When potassium scandium sulfide (KScS2) (space group R-3m) is calculated with r2SCAN, the density is 2.67 g/cm3, the E_compound − E_competing phases is -87 meV/atom and the cohesion energy is 4.73 eV/atom. When potassium telluride (K2Te5) (space group Cmce) is calculated with r²SCAN+rVV10, the volume per atom is 37 Å3/atom. When calcium beryllium fluoride (CaBeF4) (space group Cmcm) is calculated with r2SCAN, the net magnetization is 0.0 μ_B/atom. We ran r²SCAN+rVV10 on LiAu3S2 (space group Ibam) and found that its calculated Eg (direct) is 1.70 eV. When potassium titanium fluoride (KTiF4) (space group Cmcm) is calculated with r2SCAN, the site magnetic moment (max.) is 0.68 μB, the saturation magnetization is 0.00 T and the energy of the lowest non-ferromagnetic order relative to the ferromagnetic state is -27 meV per magnetic atom. We ran HSE06 on FeOF (space group Pmn21) and found that its formation energy from the elements is -2.2 eV/atom. When MgSnO2(OH)2 (space group P1) is calculated with HSE06, the calculated Eg (direct) is 4.91 eV. We ran r2SCAN on sodium silicide (NaSi) (space group C2/c) (treated as non-magnetic) and found that its volume per atom is 24 Å3/atom. Measurements on NaSi (C2/c) find a volume of 24.23 Å³/atom (293 K, diffraction).